Calculated properties

Compound	Symmetry	Method	Result	measured
CeSi	Pnma	DFT (PBE)	net spin moment 0.41 Bohr magnetons per atom	saturation moment per atom = 0.875 μB (orthorhombic FeB-type, single crystal)
ZrSiO4	I41/amd	r2SCAN meta-GGA	cell volume per atom 10.9 Å3/atom	volume = 10.97 Å³/atom (diffraction)
B2 ZrCo	-	r2SCAN+D3	net spin moment 0.49 Bohr magnetons per atom	-
cubic Laves phase LaAl2	Fd-3m	DFT (PBE)	elastic stiffness coefficient c33 138 GPa; elastic stiffness coefficient c44 41.3 GPa; elastic stiffness coefficient c66 41.3 GPa	-
trigonal Te	P3121	vdW-DF3-opt2	cell volume per atom 33.1 Å3/atom	volume = 33.99 Å³/atom (diffraction)
alpha-Al2O3	R-3c	r2SCAN+D4	low-frequency dielectric constant 9.8	static permittivity = 9.8 (corundum, substrate ceramic)
TlCr5Se8	C2/m	B3LYP	E_f -0.84 eV atom⁻¹	-
RbAuI3	C2/m	rev-vdW-DF2	E_f -0.67 eV atom⁻¹	-